| crystal | space group | case | theory | remark | result | experimental value |
|---|---|---|---|---|---|---|
| triclinic InGa$_{3}$PAs$_{3}$(010) surface | P1 | film thickness 6.0 Å | optPBE-vdW | doubtful: it includes the strain energy of another functional's geometry | surface energy 0.68 J/m² | - |
| orthorhombic SrNiF$_{4}$ | Cmc2$_{1}$ | - | HSE06 | not the ground state | lattice constant a 3.997 Å; lattice constant b 14.59 Å; lattice constant c 5.632 Å; density 4.497 g/cm³; mean distance to the nearest neighbour 2.071 Å; shortest distance between two atoms 1.976 Å | a = 3.935, b = 14.435, c = 5.653 Å (X-ray diffraction, on the paper's own axes) |
| monoclinic VRh(001) surface | P2/m | film thickness 6.5 Å | PBEsol | - | work function 4.85 eV | - |
| rhombohedral Sc$_{2}$InS(11$\bar{2}$0) surface | R3m | film thickness 3.5 Å | vdW-DF3-opt2 | - | work function 3.65 eV | - |
| tetragonal Ti$_{4}$CoPd | P4/mmm | - | PBEsol | - | magnetic moment 0.07 μB per atom | - |
| Pt₃TeSSe₄ | P3m1 | point defect Cl_Se (site 4 of 4), substituted fraction x = 1/16 | rVV10 | - | density of states within about 0.4 eV of the Fermi level 0.339 states/eV per atom | - |
| monoclinic Fe$_{2}$Ni$_{5}$ | C2/c | - | HSE06 | - | magnetic moment 1.47 μB per atom | - |
| LaCuAlSi2 | I-4m2 | - | HSE06 | - | density of states within about 0.4 eV of the Fermi level 0.333 states/eV per atom | - |
| orthorhombic ordered Ba$_{0.5}$Sr$_{0.5}$Al(110) surface | Cmcm | film thickness 13.1 Å | PBEsol | - | surface energy 0.67 J/m² | - |
| GeBi2Se4 | R-3m | - | TASK | - | calculated smallest direct gap 1.183 eV | - |
| orthorhombic Au$_{3}$In$_{2}$Bi(010) surface | Cmcm | film thickness 3.8 Å | GAM | - | work function 3.77 eV | - |
| LaRu2Ge2 | I4/mmm | - | r2SCAN | - | formation energy -0.74 eV per atom | - |